Calculated properties

At the PBE level, Au2GeP2 [Cmcm] (remark: without LO-TO splitting) shows a highest phonon wavenumber at q = 0 (without LO–TO splitting) of 543 1/cm.

At the BLYP level, MnZn3 [Pm-3m] (remark: not the ground state; without LO-TO splitting) shows a highest phonon wavenumber at q = 0 (without LO–TO splitting) of 267 1/cm.

At the PBEsol level, CdZrCSe [P3m1] (remark: without LO-TO splitting) shows a highest phonon wavenumber at q = 0 (without LO–TO splitting) of 737 1/cm.

According to PBEsol, rhombohedral SrSn2As2 [R-3m, #166] (+1.6% (0001) biaxial strain) (remark: without LO-TO splitting) has a highest phonon wavenumber at q = 0 (without LO–TO splitting) of 180 1/cm.

At the EAM (force field) level, tetragonal Ti2AlCu [P4mm, #99] (remark: without LO-TO splitting) shows a highest phonon wavenumber at q = 0 (without LO–TO splitting) of 282 1/cm.

At the MACE-MPA-0 (machine-learned potential) level, CaSrSn2O6 [P4/mmm] (remark: without LO-TO splitting) shows a highest phonon wavenumber at q = 0 (without LO–TO splitting) of 773 1/cm.

According to PBEsol, rock-salt YAs [Fm-3m] (remark: without LO-TO splitting) has a highest phonon wavenumber at q = 0 (without LO–TO splitting) of 189 1/cm.

According to MACE-MPA-0 (machine-learned potential), a sheet of SbI2 (remark: without LO-TO splitting) has a highest phonon wavenumber at q = 0 (without LO–TO splitting) of 109 1/cm.

According to spline MEAM (force field), R8 Si (+1% biaxial strain in (0001), no Poisson relaxation) (remark: doubtful: this method may have relaxed the cell to another structure than the given one; without LO-TO splitting) has a highest phonon wavenumber at q = 0 (without LO–TO splitting) of 552 1/cm. In experiments on unstrained Si (diamond cubic, Fd-3m), the highest zone-centre phonon is 520 cm⁻¹ (single crystal, micro-Raman).

At the LDA level, B2 CuZn (remark: without LO-TO splitting) shows a highest phonon wavenumber at q = 0 (without LO–TO splitting) of 217 1/cm.

At the PBE+D3(BJ) level, rhombohedral InGaSe2 [R3m, #160] (remark: without LO-TO splitting) shows a highest phonon wavenumber at q = 0 (without LO–TO splitting) of 263 1/cm.

At the PBE level, a 2D form of Al2BN3 (isotropic in-plane strain of +1%) (remark: without LO-TO splitting) shows a highest phonon wavenumber at q = 0 (without LO–TO splitting) of 1074 1/cm.

According to PBEsol, trigonal Hg4SeTe3 [P3m1, #156] (remark: without LO-TO splitting) has a highest phonon wavenumber at q = 0 (without LO–TO splitting) of 160 1/cm.

According to MACE-MPA-0 (machine-learned potential), SrTi2ZrO6 [P4/mmm] (remark: without LO-TO splitting) has a highest phonon wavenumber at q = 0 (without LO–TO splitting) of 764 1/cm.

At the EAM (force field) level, gamma TiAl (uniaxial [100] strain of +2%, laterally clamped) (remark: without LO-TO splitting) shows a highest phonon wavenumber at q = 0 (without LO–TO splitting) of 393 1/cm.

At the r2SCAN level, cubic ReO3 (uniaxial [001] strain of +2%, laterally clamped) (remark: without LO-TO splitting) shows a highest phonon wavenumber at q = 0 (without LO–TO splitting) of 676 1/cm.

At the LDA level, a 2D form of Sb2SeTe2 (isotropic in-plane strain of +0.75%) (remark: without LO-TO splitting) shows a highest phonon wavenumber at q = 0 (without LO–TO splitting) of 185 1/cm.

According to PET-OMat-S (machine-learned potential), tetragonal Ca2TiFeO6 [P4/mmm, #123] (remark: without LO-TO splitting) has a highest phonon wavenumber at q = 0 (without LO–TO splitting) of 800 1/cm.

According to EAM (force field), monoclinic CoPt2Ni [Cm, #8] (remark: without LO-TO splitting) has a highest phonon wavenumber at q = 0 (without LO–TO splitting) of 255 1/cm.

At the r2SCAN level, tetragonal ZrTiPd2Sn2 [P-4m2, #115] (external pressure of 6 GPa) (remark: without LO-TO splitting) shows a highest phonon wavenumber at q = 0 (without LO–TO splitting) of 243 1/cm.

At the SevenNet-0+D3(BJ) (machine-learned potential) level, In5AsSb4 [Imm2] (remark: without LO-TO splitting) shows a highest phonon wavenumber at q = 0 (without LO–TO splitting) of 191 1/cm.

According to PBE+D3(BJ), trigonal ZrSe2 [P-3m1, #164] (uniaxial [11-20] strain of -4.5%, laterally clamped) (remark: without LO-TO splitting) has a highest phonon wavenumber at q = 0 (without LO–TO splitting) of 262 1/cm.

According to PET-OMAD-S (machine-learned potential), trigonal NbSiC2 [P3m1, #156] (remark: without LO-TO splitting) has a highest phonon wavenumber at q = 0 (without LO–TO splitting) of 776 1/cm.

According to PET-MAD-S 1.6+D3(BJ) (machine-learned potential), trigonal PtS2 [P-3m1, #164] (+1.6% biaxial strain in (0001), no Poisson relaxation) (remark: doubtful: it relaxed to a cell whose proportions differ from the given one's by over 8%; without LO-TO splitting) has a highest phonon wavenumber at q = 0 (without LO–TO splitting) of 340 1/cm. In experiments on PtS2 (P-3m1), the highest zone-centre phonon is 343 cm⁻¹ (film, Raman).